Calculated properties

Q: What does r2SCAN give for PdLaO2F (space group Pnma, #62)?
A: The volume is 14.5 Å³/atom.

Task: estimate the r2SCAN+rVV10 result for Hg3SiS2F6 (space group P-3m1, #164).
Answer: volume 17.0 Å³/atom

Task: estimate the r2SCAN+rVV10 result for AuRbBr3 (space group C2/m, #12).
Answer: volume 32.4 Å³/atom
In the lab, it shows a volume of 33.93 Å³/atom (diffraction).

Q: What does r2SCAN give for TaLiOF4 (space group P1, #1)?
A: The volume is 13.2 Å³/atom.

Task: estimate the r2SCAN+rVV10 result for Li8Sb3 (space group Immm).
Answer: volume 18.7 Å³/atom

Task: estimate the r2SCAN+rVV10 result for BeBaCl4 (space group C2/m, #12).
Answer: volume 26.0 Å³/atom

Task: estimate the r2SCAN result for CdZnGe2As4 (space group I-4).
Answer: volume 23.9 Å³/atom

Q: What does r2SCAN+rVV10 give for Th3Sb2Te (space group I4/mmm, #139)?
A: The volume is 31.8 Å³/atom.

Q: What does PBEsol give for Ru2Ba2Ge (space group Immm, #71)?
A: The volume is 24.0 Å³/atom.

Q: What does r2SCAN+rVV10 give for KPbLaF6 (space group P-6)?
A: The volume is 15.2 Å³/atom.

Task: estimate the rev-vdW-DF2 result for SnICl (space group Pmn2_1, #31).
Answer: volume 31.1 Å³/atom

Q: What does r2SCAN+D4 give for ScSCl (space group Pmmn, #59)?
A: The volume is 23.2 Å³/atom.

Q: What does PBEsol give for Nb3HgS6 (space group P-6m2, #187)?
A: The volume is 19.1 Å³/atom.

Task: estimate the r2SCAN+rVV10 result for Tl3CS3Cl (space group R3m).
Answer: volume 25.1 Å³/atom

Q: What does r2SCAN+rVV10 give for Cu2TlS2 (space group I4/mmm, #139)?
A: The volume is 18.7 Å³/atom.
In experiments on Cu2TlS2 (I4/mmm), the volume is 19.09 Å³/atom (diffraction).

Q: What does r2SCAN give for Li4Pd3Bi3 (space group I-4m2)?
A: The volume is 19.6 Å³/atom.

Task: estimate the r2SCAN+rVV10 result for HfSeS (space group F-43m).
Answer: volume 24.1 Å³/atom

Q: What does HSE06 give for double perovskite AlSr2SbO6?
A: The volume is 11.7 Å³/atom.

Q: What does r2SCAN+rVV10 give for HgIn2S2 (space group P-6m2)?
A: The volume is 28.1 Å³/atom.

Q: What does PBEsol give for MgAgLuS3 (space group R3m, #160)?
A: The volume is 20.3 Å³/atom.

Q: What does r2SCAN+rVV10 give for K2HfO3 (space group P63/mcm)?
A: The volume is 15.8 Å³/atom.

Task: estimate the PBEsol result for ZrTiO4 (space group Pnc2).
Answer: volume 11.2 Å³/atom

Task: estimate the r2SCAN result for WNbNO7 (space group Imm2, #44).
Answer: volume 12.2 Å³/atom

Task: estimate the r2SCAN result for PaInO4 (space group R-3m, #166).
Answer: volume 12.5 Å³/atom

Task: estimate the r2SCAN result for HfKCsCl6 (space group F-43m, #216).
Answer: volume 30.2 Å³/atom

Q: What does r2SCAN give for LuCoB2O6 (space group R-3, #148)?
A: The volume is 9.4 Å³/atom.

Q: What does r2SCAN+rVV10 give for SrB2O4 (space group Pbcn, #60)?
A: The volume is 12.1 Å³/atom.
In the lab, it shows a volume of 12.26 Å³/atom (293 K, diffraction).

Task: estimate the r2SCAN result for MoFeLi3O5 (space group P-1, #2).
Answer: volume 9.0 Å³/atom

Q: What does LDA give for NbSn2S2 (space group R3m, #160)?
A: The volume is 21.0 Å³/atom.

Q: What does r2SCAN+D4 give for NbOCl3 (space group P-42_1m, #113)?
A: The volume is 23.5 Å³/atom.
In the lab, it shows a volume of 23.43 Å³/atom (diffraction).

Q: What does r2SCAN give for Zn15Cu8Te6 (space group P-4m2, #115)?
A: The volume is 19.1 Å³/atom.

Q: What does HSE06 give for Sn2RbCsO3 (space group R-3m, #166)?
A: The volume is 25.5 Å³/atom.